Computed values

| compound | space group | system | observed | theory | remark | energy of formation [eV/atom] |
|---|---|---|---|---|---|---|
| Os3Ga | Fm-3m, cubic | - | - | DFT-PBEsol | - | 0.5 |
| La2CdSe4 | I-42d, tetragonal | - | - | DFT-PBE | - | -1.5 |
| MoReS2Te2 | P-6m2, hexagonal | - | - | PET-OMat-S (machine-learned potential) | doubtful: it includes the strain energy of another functional's geometry | -0.2 |
| cubic perovskite SrRuO3 | - | - | - | DFT-PBE | doubtful: it includes the strain energy of another functional's geometry | -1.8 |
| CaCd3Zn2O6 | P3m1 | - | - | DFT (LDA) | doubtful: it includes the strain energy of another functional's geometry | -1.5 |
| Cd2AsBr | R3m, rhombohedral | - | - | PET-OMat-S (machine-learned potential) | - | -0.4 |
| Cu2H | C2/m, monoclinic | - | - | PET-OMAD-S (machine-learned potential) | - | 0.0 |
| SrTaNO2 | Pmm2, orthorhombic | - | - | DFT-PBEsol | - | -2.4 |
| PtSb2 | P-3m1, trigonal | - | PtSb2 (Pa-3): formation enthalpy -161 kJ/mol, or -0.556 eV per atom (at 298 K, by direct synthesis calorimetry) | LAK | doubtful: it includes the strain energy of another functional's geometry | -0.3 |
| Cu2OS | P2_1/m, monoclinic | - | - | DFT-PBEsol | - | -0.3 |
| La2PbTiO6 | P4/mmm, tetragonal | - | - | DFT-r2SCAN | - | -2.6 |
| CrTa3N4 | R-3m | - | - | DFT-PBE | - | -0.7 |
| InGa3Al4N8 | Cm, monoclinic | - | - | DFT (LDA) | doubtful: it includes the strain energy of another functional's geometry | -1.2 |
| Sr2TiNbO6 | P4/mmm, tetragonal | - | - | DFT-PBEsol | - | -3.1 |
| LaScO3 | P3m1, trigonal | - | - | DFT (LDA) | doubtful: it includes the strain energy of another functional's geometry | -3.7 |
| Ag3In3BiSb | Pm, monoclinic | - | - | PET-MAD-S 1.6 (machine-learned potential) | - | 0.0 |
| Sc2YAlN4 | C2/m, monoclinic | - | - | DFT (LDA) | - | -2.0 |
| Ge4Si3C | P3m1 | - | - | DFT-r2SCAN | - | 0.3 |
| LiAu2CuSe2 | P-6m2 | - | - | DFT (LDA) | doubtful: it includes the strain energy of another functional's geometry | -0.1 |
| KLaHfBiO6 | F-43m, cubic | - | - | DFT-PBEsol | - | -2.4 |
| AuGd | Pm-3m, cubic | - | - | DFT (LDA) | - | -0.9 |
| La3ScO6 | P3m1, trigonal | - | - | DFT-PBE | - | -3.4 |
| Sn5Ge3 | Cm, monoclinic | ordered, space group Cm, 62% unlike pairs | - | DFT-r2SCAN | - | 0.1 |
| Sn2SeTe3 | P3m1, trigonal | - | - | DFT-r2SCAN | doubtful: it includes the strain energy of another functional's geometry | 0.0 |